| compound | space group | functional | net magnetic moment μ [μB per atom] | experiment |
|---|---|---|---|---|
| SrFeRhP₂ | I4̄m2 | r2SCAN | 0.00 | - |
| Zr₂PdCu | Amm2 | r2SCAN | 0.00 | - |
| Y(SeO₃)₂ | P2₁/c | r2SCAN | 0.00 | - |
| Hf₂VPd₉ | P4/mmm | r2SCAN | 0.15 | - |
| K3Mn2S4 | C2/c | r2SCAN+rVV10 | 0.00 | - |
| Co₂MnAl | P4/mmm | r2SCAN | 1.02 | Co2MnAl (Fm-3m): saturation moment per atom 1.002 μB (polycrystal, 4.2 K, magnetisation at 70 kOe) |
| BaV₄O₈ | C2/m | r2SCAN+U | 0.46 | - |
| VFeCoZn | F4̄3m | r2SCAN | 0.00 | - |
| K3Eu(AsO4)2 | P21/m | r2SCAN | 0.43 | - |
| TaNiPt₄ | Cmmm | r2SCAN | 0.00 | - |
| Ti₂NiGa | P4/mmm | r2SCAN | 0.04 | - |
| Ba₃LaCd₄ | P4/mmm | r2SCAN | 0.03 | - |
| cubic cesium silver iron chloride | - | r2SCAN+U+rVV10 | 0.00 | - |
| MnNiPtIn | F4̄3m | r2SCAN | 1.18 | - |
| Ba₅Pu₂O₁₂ | P1̄ | r2SCAN+U | 0.00 | - |
| EuAu3(CN)6·3H2O | P63/mcm | r2SCAN+rVV10 | 0.25 | - |
| Rb₈O₂Cl₃ | C2/m | r2SCAN+rVV10 | 0.07 | - |
| Ba₃LaPu₂O₉ | P3m1 | r2SCAN+U | 0.00 | - |
| Ba₄Mg₃Ag₂ | C2/m | r2SCAN | 0.02 | - |
| ZnTcF₆ | P3̄1c | r2SCAN | 0.00 | - |
| NiIr₂Pt | P4mm | r2SCAN | 0.00 | - |
| C₄H₁₆Fe₃N₄Se₄ | C2/c | r2SCAN+rVV10 | 0.00 | - |
| Ca₆PS₄ | Cmcm | r2SCAN | 0.09 | - |
| Li₃LaCe₂S₆ | C2/m | r2SCAN | 0.17 | - |
| Li₇PuO₆ | R3 | r2SCAN+U | 0.21 | - |
| Li₂MnWO₆ | R3 | r2SCAN+U | 0.00 | - |
| SrPu₂Se₄ | Cmcm | r2SCAN+rVV10 | 0.71 | - |
| C₃₀H₂₈Co₂N₆O₁₀ | P1̄ | r2SCAN+rVV10 | 0.00 | - |
| BaYbCo₄O₇ | Cc | r2SCAN+U | 0.15 | - |
| CeYO₂I₂ | P4mm | r2SCAN+rVV10 | 0.00 | - |
| CsCaPdF₆ | Imma | r2SCAN | 0.00 | - |
| Sc5Co4Ni | P4/mmm | r2SCAN | 0.12 | - |